First-principles data

PET-OMat-S (machine-learned potential) gives Nb5C6 in P63/mcm a cell volume per atom of 12.2 Å³ per atom.

GGA-PBEsol predicts that La1 Ni4 Zn1 in P-6m2 has a cell volume per atom of 14.3 Å³ per atom.

LDA gives wurtzite InSb (+0.75% uniaxial deformation along [1-100]) a cell volume per atom of 33.9 Å³ per atom. In the lab, unstrained InSb (F-43m) shows a volume of 34.12 Å³/atom (diffraction).

PBE+U predicts that Co1 Cu1 Li2 O3 in P42/mnm has a cell volume per atom of 10.3 Å³ per atom.